crystal & symmetry & case & method & remark & result & measured \\
\hline
LaCoP & I41md & - & HSE & doubtful: a missing or small moment may come from starting with too little spin, or none & mean atomic volume 18.5 A^3/atom & - \\
Rb2Te5 & C2/m & - & GGA-PBEsol & without LO-TO splitting & highest optical phonon frequency at Γ 148 cm⁻¹ & - \\
ScAg5Si & P4/mmm & on the lattice of ScPt5Si & GGA-PBEsol & - & phonon-limited basal-plane resistivity at room temperature 10.89 μΩ-cm; c-axis resistivity due to electron-phonon scattering at room temperature 14.52 μΩ-cm; electron-phonon coupling strength λ 0.342; 300 K electron mean free path 8.004 nm & - \\
RuPt5 & Cmmm & - & r²SCAN+rVV10 & - & electronic density of states near the Fermi level (within about 0.2 eV) 1.444 states/eV per atom & - \\
lead tungstate (PbWO4) & Cmcm & - & r²SCAN+rVV10 & - & computed bandgap energy 1.59 eV & PbWO4 (I41/a): band gap 4.7 eV (thermoluminescence and photocurrent) \\
Tl2LiAgThO4 & Cm & - & r²SCAN+D4 & - & formation energy per atom -1.89 eV per atom & - \\
CuGaSn & F-43m & - & GGA-PBEsol & - & lowest zone-center optical phonon frequency (negative if imaginary) 129.2 cm⁻¹; electron-phonon coupling strength λ 0.548; 300 K electron mean free path 10.43 nm & - \\
LaAgTe & P4/nmm & - & HSE & - & electronic density of states near the Fermi level (within about 0.2 eV) 0.219 states/eV per atom & - \\
LiHfPtGa & F-43m & - & GGA-PBEsol & - & bulk modulus B 150 GPa & - \\
Pb4SSeTe2 & R3m & - & HSE & - & mean atomic volume 35.4 A^3/atom & - \\
ZnIn2TiO6 & R3 & -4.5% strain applied along the [0001] axis & r²SCAN & - & average strain perpendicular to the loading direction 0.900 % & - \\
TiMoCu6 & P4/mmm & - & BLYP & - & electronic density of states near the Fermi level (within about 0.2 eV) 0.560 states/eV per atom & - \\